Simulation summary

With GGA-PBEsol, we obtain for LuCuO2 (space group #194) a static dielectric constant ε0 of 11.1.
With GGA-PBEsol, we obtain for Sn3SSeTe (space group #156) a cell volume per atom of 26.9 Å³/atom.
With DFT-LDA, we obtain for In3GaSb4 (space group #121) a formation energy of -0.10 eV/atom.
Calculations on MgZn2O3 (space group #44) with r2SCAN meta-GGA (remark: without LO-TO splitting) yield a highest-frequency Γ mode without LO–TO splitting of 545 1/cm.
With rVV10, we obtain for CuSeO3 (cupric selenite) (space group #2) (6 GPa) (remark: not the ground state) a cell volume per atom of 11.7 Å³/atom. Experiment gives CuSeO3 (P21/c) at ambient pressure a volume of 13.36 Å³/atom (diffraction).
Calculations on TiV2Ga4 (space group I4/mmm) with r2SCAN meta-GGA yield a theoretical density of 6.936 g/cc, an average nearest-neighbor distance of 2.568 Å, an a of 6.328 Å, a c-axis lattice parameter of 5.125 Å and a ⟨d⟩ from the Ti site to its 4 NNs of 2.676 Å.
Calculations on Ca4Cu3AuGa2 (space group #8) with GGA-PBEsol yield a cell volume per atom of 20.6 Å³/atom.
With PET-OMat-S (machine-learned potential), we obtain for TiCoGe (space group #189) a cell volume per atom of 13.8 Å³/atom.
Calculations on CsK2TlCl4 (space group #10) with MACE-MPA-0 (machine-learned potential) yield a formation energy of -1.82 eV/atom.
With ωB97X, we obtain for KAu (potassium auride) (space group #63) a theoretical minimum vertical band gap of 3.344 eV.
With optB86b-vdW+U, we obtain for LaMnSbO6 (space group P312) an electron effective mass of 1.82 m₀.
Calculations on MoSiC2 (space group #160) with GGA-PBEsol yield a cell volume per atom of 11.5 Å³/atom.
Calculations on Mg3Y6Cu2Ni (space group #65) ((010) plane strained biaxially by -1%) with GGA-PBEsol yield a frequency of the lowest Γ-point optical mode (negative values denote imaginary frequencies) of 62.39 1/cm.
With r2SCAN meta-GGA, we obtain for MgCd2ZnS4 (space group #160) (remark: without LO-TO splitting) a highest-frequency Γ mode without LO–TO splitting of 378 1/cm.
Calculations on ZrTiS6 (space group #6) (sheared by +1.8% between the [010] and [001] axes) with r²SCAN+D3(BJ) yield an average nearest-neighbor distance of 2.289 Å, a minimum first-shell coordination distance d_min of Zr of 2.569 Å and a distance from Zr to its farthest first-shell neighbor of 2.708 Å.
Calculations on YAu2Si2 (space group #139) with HISS yield a DOS near EF (about ±0.2 eV) of 0.177 states/eV per atom.
Calculations on ZnGeP2 (space group P-4m2) with optB86b-vdW yield a cell volume per atom of 20.3 Å³/atom. In experiments on ZnGeP2 (I-42d), the volume is 20.05 Å³/atom (diffraction).
Calculations on LiScSSe (space group Cc) with r2SCAN meta-GGA yield a largest normal-mode wavenumber at the simulation cell's Brillouin-zone center of 350.8 1/cm.
Calculations on In3Ga2AsP4 (space group #160) with r2SCAN meta-GGA yield an electron effective mass of 0.08 m₀.
Calculations on Zr2Se (space group #129) with PET-OMAD-S (machine-learned potential) yield a cell volume per atom of 20.6 Å³/atom. Experiment gives Zr2Se (Pnnm) a volume of 19.98 Å³/atom (diffraction).
Calculations on CaO2 (calcium dioxide) (space group #205) with HSE06 hybrid DFT yield a formation energy of -1.95 eV/atom. In experiments on CaO2 (I4/mmm), the formation enthalpy is -661 kJ/mol (298 K).
With r2SCAN meta-GGA, we obtain for CdZn4Se4Te (space group #160) a cell volume per atom of 25.0 Å³/atom.
Calculations on VPd2Au (space group #123) with r2SCAN meta-GGA yield an a of 2.762 Å, a c-axis lattice parameter of 7.896 Å, a theoretical density of 12.70 g/cc, an average nearest-neighbor distance of 2.674 Å, a minimum first-shell coordination distance d_min of Au of 2.762 Å and a distance from Au to its farthest first-shell neighbor of 2.916 Å.
With GGA-PBEsol, we obtain for Ca2CdO3 (space group #71) a frequency of the lowest Γ-point optical mode (negative values denote imaginary frequencies) of 117.1 1/cm, a mean electronic dielectric constant ε∞ of 4.520 and a n_avg (long-wavelength limit, mean over directions) of 2.126.
Calculations on Zn5S2SeTe2 (space group Cm) (-1% biaxial strain in the (001) plane) with r2SCAN meta-GGA yield a frequency of the lowest Γ-point optical mode (negative values denote imaginary frequencies) of 51.21 1/cm.
Calculations on Sn2ZrS3Se3 (space group #156) (2 GPa) with BEEF-vdW yield a theoretical energy gap of 0.52 eV.
With optB88-vdW, we obtain for KNaH4N2 (space group #6) a cell volume per atom of 12.0 Å³/atom.
With HSE06 hybrid DFT, we obtain for Ag2CdVS2Te2 (space group Fmm2) a formation energy of -0.46 eV/atom.
With DFT-LDA, we obtain for Se2Cl (space group #12) a frequency of the lowest Γ-point optical mode (negative values denote imaginary frequencies) of 49.04 1/cm.
Calculations on RbCdYBr6 (space group #149) with GGA-PBEsol yield a cell volume per atom of 37.1 Å³/atom.
Calculations on ScAl3Ir4 (space group Im-3m) with GGA-PBEsol yield an isotropic aggregate VP of 5.375 km s⁻¹, an aggregate shear-wave velocity VS of 2.942 km s⁻¹ and a Debye temperature from elastic constants of 404.8 K.
Calculations on Sc3Y2GaN6 (space group P3m1) (on the lattice of Sc3In2GaN6) with GGA-PBEsol yield a frequency of the lowest Γ-point optical mode (negative values denote imaginary frequencies) of 56.84 1/cm, a mean electronic dielectric constant ε∞ of 6.726, a n_avg (long-wavelength limit, mean over directions) of 2.594 and a birefringence Δn (ne − no) of 0.001.